Task: estimate the mBJ result for VInO4-V (under biaxial strain of -1% in the (100) plane).
Answer: hole mass (harmonic mean over directions) 1.617 m_e

Task: estimate the HSE06 result for Cd3PbSeTe3 [#25].
Answer: volume 37 Å³ per atom

Q: What does SevenNet-l3i5 (machine-learned potential) give for PtVTa5Sb [#25] (remark: without LO-TO splitting)?
A: The highest zone-center phonon frequency is 230 cm⁻¹.

Task: estimate the PBEsol result for HgMg4O5 [#87].
Answer: calculated smallest direct gap 2.026 eV

Q: What does PBEsol give for SnCs2IClBr2 [#6] (remark: doubtful: the gap is so narrow that the bands may be inverted)?
A: The mean electron effective mass is 1.14 electron masses.

Q: What does r2SCAN+D4 give for C14H16Cl2N2O6 [#2] (under biaxial strain of +2.4% in the (100) plane) (remark: doubtful: the result may have an error that comes from the set-up or the analysis)?
A: The hole mass (harmonic mean over directions) is 3.928 m_e.

Q: What does PBEsol give for Ni7Pt [P4/mmm]?
A: The density of states within about 0.2 eV of the Fermi level is 1.616 states/eV per atom, the spin polarisation near the Fermi level is -74.56 % and the largest spin moment on one atom is 0.689 μB.

Q: What does HSE06 give for CdSnPbSe3 [#11]?
A: The formation energy is -0.5 eV per atom.

Q: What does r2SCAN+D3(BJ)-ATM give for Mg2La2Sb2P [I4/mmm]?
A: The density of states within about 0.2 eV of the Fermi level is 0.341 states/eV per atom.

Task: estimate the PET-OMat-S (machine-learned potential) result for Pb2Co2Ca [#139].
Answer: elastic constant C11 80.67 GPa, elastic constant C12 40.49 GPa, elastic constant C13 54.55 GPa, elastic constant C33 94.24 GPa and elastic constant C44 -1.46 GPa

Task: estimate the MACE-MPA-0 (machine-learned potential) result for AgCu3Pt4Sb8 [#164].
Answer: shear modulus (Hill average) 26.32 GPa, Young's modulus (Hill average) 71.58 GPa, elastic constant C11 121.6 GPa, elastic constant C12 70.60 GPa, elastic constant C13 59.51 GPa and elastic constant C33 143.0 GPa

Task: estimate the r2SCAN result for OsNaCsO4 [#82].
Answer: volume 23 Å³ per atom

Q: What does r2SCAN+D3(BJ)-ATM give for Ga4Se3S [#8] (ordered, space group Cm, 44% unlike pairs)?
A: The volume is 24 Å³ per atom.

Q: What does HSE06 give for SnZrBaO5 [#15]?
A: The calculated band gap is 4.2 eV.

Q: What does rev-vdW-DF2 give for SnO [#31] (under biaxial strain of -1.5% in the (100) plane)?
A: The volume is 19 Å³ per atom.
Measurements on unstrained SnO (P4/nmm) find a volume of 18.13 Å³/atom (296 K, diffraction).

Task: estimate the r2SCAN result for AlRh6Zr [#123] (under biaxial strain of -1% in the (001) plane).
Answer: strain normal to the (001) plane 1.198 %

Task: estimate the PBEsol result for LuYH2O2S2 [#6] (under biaxial strain of +2.4% in the (001) plane).
Answer: mean electron effective mass 1.51 electron masses

Q: What does r2SCAN give for CrFeH [Pmma] (+0.75% biaxial strain in the (100) plane)?
A: The longest distance from Cr to its first shell of neighbours is 1.865 Å and the strain normal to the (100) plane is -0.448 %.

Task: estimate the r2SCAN result for Cd2Sn3O8 [C2/m].
Answer: formation energy -1.7 eV per atom

Q: What does r2SCAN give for Al5N2As2Sb [#8]?
A: The mean distance from the Al site to its first shell of neighbours is 2.150 Å.

Q: What does r2SCAN give for Al3Ga5N8 [#38]?
A: The volume is 11 Å³ per atom.

Task: estimate the AK13 result for FeOI [#13].
Answer: largest spin moment on one atom 3.882 μB

Task: estimate the PET-OMat-S (machine-learned potential) result for Fe5Co [#38].
Answer: formation energy 0.1 eV per atom

Task: estimate the PET-OMat-S (machine-learned potential) result for CoPtCu5 [Cm] (+1% biaxial strain in the (001) plane).
Answer: volume 12 Å³ per atom